Experimentally, GaSe (P-6m2) has a band gap of 2.01 eV (hexagonal layered, 300 K, photoluminescence). At the DD-PBE0 level, GaSe in P-6m2 shows a calculated width of the largest electronic gap close to E_F of 1.739 eV and a calculated energy separation between the highest filled and lowest empty states of 1.739 eV.
According to DFT-HSE06, a neutral missing Mn atom in SrCaMnSe3 in Cmcm (36 atoms per supercell) (remark: not the ground state) has a calculated width of the largest electronic gap close to E_F of 2.255 eV, a net spin magnetic moment per cell of 23 μB and a maximum atom-resolved spin moment of 4.373 μB.
At the SG4 level, substitutional S on the Se site (site 5 of 7) in W3MoSe7Te in Pm (sublattice concentration 1/28) shows a calculated width of the largest electronic gap close to E_F of 0.840 eV and a calculated energy separation between the highest filled and lowest empty states of 0.840 eV.
At the r2SCAN+D3(BJ)-ATM level, substitutional As on the Sb site (5-fold site) in a sheet of InSb2S4F (sublattice concentration 1/8) shows a calculated width of the largest electronic gap close to E_F of 2.174 eV and a calculated energy separation between the highest filled and lowest empty states of 2.174 eV.
Measurements on undoped CuCNS (P63mc) find a band gap of 3.6 eV. At the M06-2X level, substitutional Cr on the Cu site in 2H β-CuCNS (sublattice concentration 1/8) shows a calculated width of the largest electronic gap close to E_F of 4.049 eV, a calculated energy separation between the highest filled and lowest empty states of 4.049 eV, a net spin magnetic moment per cell of 5 μB and a maximum atom-resolved spin moment of 4.253 μB.
According to DFT-r2SCAN, substitutional Cl on the S site (7-fold site) in Na2PtS2 in Cmc2_1 (sublattice concentration 1/12) has a calculated width of the largest electronic gap close to E_F of 0.842 eV and a calculated energy separation between the highest filled and lowest empty states of 0.021 eV.
Measurements on undoped ZnGa2Se4 (phase not stated) find a band gap of 2.2 eV (298 K, approximate). According to DFT-HSE06, substitutional As on the Se site in ZnGa2Se4 in P-42m (sublattice concentration 1/16) has a calculated width of the largest electronic gap close to E_F of 1.310 eV, a calculated energy separation between the highest filled and lowest empty states of 1.310 eV, a net spin magnetic moment per cell of 1 μB and a maximum atom-resolved spin moment of 0.424 μB.
According to RS-DDH, Sb3O4Cl in P2/c has a calculated width of the largest electronic gap close to E_F of 4.470 eV and a calculated energy separation between the highest filled and lowest empty states of 4.470 eV.
At the DFT-HSE06 level, a neutral missing Zr atom in vacancy-ordered double perovskite Rb2ZrCl6 (36 atoms per supercell) shows a calculated width of the largest electronic gap close to E_F of 2.541 eV, a net spin magnetic moment per cell of 4 μB and a maximum atom-resolved spin moment of 0.623 μB.
At the DFT-HSE06 level, GeSi2C3 in Cm shows a calculated width of the largest electronic gap close to E_F of 1.143 eV and a calculated energy separation between the highest filled and lowest empty states of 1.143 eV.
In experiments on undoped MgSiP2 (chalcopyrite, I-42d), the band gap is 2.03 eV (298 K, pseudodirect, E perpendicular to c, photoconductivity). According to SOGGA, Zr substituting for Mg in chalcopyrite MgSiP2 in I-42d (1 in 10) has a calculated width of the largest electronic gap close to E_F of 1.034 eV and a calculated energy separation between the highest filled and lowest empty states of 0.000 eV.
According to DFT-r2SCAN, Mg substituting for Lu (site 2 of 2) in Lu2ZnO4 in C2/m (1 in 8) has a calculated width of the largest electronic gap close to E_F of 3.134 eV and a calculated energy separation between the highest filled and lowest empty states of 0.000 eV.
According to MGGAC, substitutional Ta on the La site in delafossite LaCuO2 in R-3m (sublattice concentration 1/8) has a calculated width of the largest electronic gap close to E_F of 1.914 eV and a calculated energy separation between the highest filled and lowest empty states of 0.000 eV.
At the PBEsol+SOC level, Ba3SrNb2O9 in P-3m1 shows a calculated width of the largest electronic gap close to E_F of 2.943 eV and a calculated energy separation between the highest filled and lowest empty states of 2.943 eV.
According to DFT-r2SCAN, BaSrAg2P2 in P-3m1 has a calculated width of the largest electronic gap close to E_F of 0.402 eV and a calculated energy separation between the highest filled and lowest empty states of 0.402 eV.
At the DFT-HSE06 level, Si substituting for P in Ag3PSe4 in P-43n (1 in 4) shows a calculated width of the largest electronic gap close to E_F of 0.867 eV and a calculated energy separation between the highest filled and lowest empty states of 0.000 eV.